Calculated properties

NbHfCN (P4/mmm, tetragonal) by rev-vdW-DF2 → E_form -1.36 eV atom⁻¹
Al3AsSb2 (P-4m2, tetragonal), +0.75% [001] uniaxial strain by PBE → mh* (harmonic average over directions) 0.167 mₑ, E(ε) − E(0) 0.278 meV per atom, uniaxial stress (+ tensile, − compressive) 0.440 GPa
CrMg2B6 (P6/mmm, hexagonal) by WC (remark: doubtful: it includes the strain energy of another functional's geometry) → E_form -0.23 eV atom⁻¹
GaCaGeH (P3m1, trigonal), biaxially strained by +2% in the (0001) plane by PBEsol → average volume per atom 17.6 Å³/atom [lab value: unstrained GaCaGeH (P3m1): volume = 17.90 Å³/atom (diffraction)]
Pb3ZrTi2O9 (Pmm2), +2% biaxial strain in the (010) plane by r2SCAN → first-shell O bond distance (max.) 2.107 Å, lattice strain Δd/d0 of the (010) planes -1.377 %
rock-salt YSe (Fm-3m, cubic), under an applied pressure of 0.5 GPa by SCAN → electronic DOS in a window of about ±0.2 eV centered on the Fermi energy 0.489 states/eV per atom, ⟨vF⟩ 8.639 10⁵ m/s
rock-salt InN (Fm-3m, cubic) by r2SCAN → compression modulus 186 GPa [lab value: bulk modulus = 163 GPa (rock-salt, high-pressure phase, zero-pressure value, energy-dispersive XRD)]
ordered In0.25Ga0.25Al0.5Sb (Pm, monoclinic) by MACE-MPA-0 (machine-learned potential) → E_form -0.14 eV atom⁻¹
CdFeO4 (Imma, orthorhombic), under an applied pressure of 9 GPa by PBEsol → average volume per atom 12.0 Å³/atom
PbMo6Se4S4 (P-1, triclinic) by PBE (remark: doubtful: the average over energy may be far from the value at the Fermi level itself, and can even change the other way) → electronic DOS in a window of about ±0.4 eV centered on the Fermi energy 0.464 states/eV per atom
Ba4Ni6MoO16 (Fmm2) by PBE+U → net spin moment 0.00 μ_B/atom
SnTi2PbO6 (P4/mmm, tetragonal) by PBE → mh* (harmonic average over directions) 0.407 mₑ
LaGd3O6 (P3m1) by PBE (remark: doubtful) → CBM effective mass 7.59 mₑ
CsCl-type YMg, relaxed from Pmma by r2SCAN → speed of sound (shear waves, polycrystal) 2.858 km/s, θD from elastic constants 311.5 K
half-Heusler BiMgLi by vdW-DF-cx → VRH Poisson's ratio 0.218, longitudinal sound velocity vl (polycrystalline) 3.468 km/s, speed of sound (shear waves, polycrystal) 2.082 km/s, θD from elastic constants 230.1 K
MgZn3O4 (Amm2), -2.4% uniaxial strain along [010] by GLLB-SC → calculated band gap Eg 3.05 eV [lab value: Mg0.25Zn0.75O (alloy, wurtzite, P63mc): band gap = 3.8 eV (film, 300 K, optical absorption)]